Computed values

formula, space group, case, method, remark, result, experiment
lithium bismuthate, "R3c, rhombohedral", on the lattice of LiNbO3, DFT (PBEsol), doubtful, static dielectric constant 15.2, -
MgMnSSe, R3m, -, DFT (PBEsol), not the ground state, lattice constant a 3.732 Å; lattice constant c 18.27 Å; density 4.301 g/cm³; mean distance to the nearest neighbour 2.608 Å, -
SrPbHf2O6, I-42m, -, MACE-MPA-0 (machine-learned potential), without LO-TO splitting, highest zone-center phonon frequency 766 cm⁻¹, -
3C-carborundum, -, +0.75% biaxial strain in the (110) plane, DFT (PBE), without LO-TO splitting, highest zone-center phonon frequency 772 cm⁻¹, "unstrained SiC (3C (zinc blende), F-43m): highest zone-centre phonon 797.5 cm⁻¹ (292 K, FTIR reflectance)"
WRu2Co, "P4/mmm, tetragonal", -, DFT (PBEsol), -, density of states within about 0.2 eV of the Fermi level 0.830 states/eV per atom; mean Fermi velocity 4.095 10⁵ m/s; shear modulus (Hill average) 173.9 GPa; Young's modulus (Hill average) 443.6 GPa; elastic constant C11 486.3 GPa; elastic constant C12 227.1 GPa, -
InGaP2, "P3m1, trigonal", -, GW (G0W0 from PBE), -, calculated band gap 1.27 eV, "In0.5Ga0.5P (alloy): band gap 1.99 eV (13 K, direct)"
R-phase bismuth iron oxide, -, +1.5% biaxial strain in the (0001) plane, DFT (PBE), -, lattice constant a 5.703 Å; lattice constant c 13.88 Å; density 7.974 g/cm³; mean distance to the nearest neighbour 2.031 Å; shortest distance from O to its first shell of neighbours 1.964 Å; longest distance from O to its first shell of neighbours 2.530 Å, "unstrained BiFeO3 (rhombohedral R3c): density 8.33 g/cm³ (powder, X-ray density, XRD Rietveld); unstrained BiFeO3 (rhombohedrally distorted perovskite, R3c): a = 5.579, c = 13.869 Å (hexagonal setting, X-ray diffraction)"
AlB3N2P2, "P3m1, trigonal", -, GFN1-xTB (tight binding), without LO-TO splitting, highest zone-center phonon frequency 954 cm⁻¹, -
CdMg2ZnS3Se, "Cm, monoclinic", -, SevenNet-0+D3(BJ) (machine-learned potential), -, volume 23.1 Å³ per atom, -
PtNi3Si4, Pm, -, MS2, -, volume 12.6 Å³ per atom, -
BaCoSO, "Cmcm, orthorhombic", +1% biaxial strain in the (100) plane, DFT (PBE), -, "density of states within about 0.2 eV of the Fermi level 0.514 states/eV per atom; spin polarisation near the Fermi level -94.62 %; largest spin moment on one atom 2.216 μB; energy relative to the unstrained cell 1.449 meV/atom; mean in-plane stress, positive in tension 1.251 GPa", "unstrained BaCoSO (orthorhombic, BaZnSO type, Cmcm): ordered moment 3.017 μB (single crystal, for Co, 100 K, neutron Laue diffraction refinement)"
TiTa2Al9, Fmmm, -, vdW-DF-C09, -, density of states within about 0.4 eV of the Fermi level 0.265 states/eV per atom, -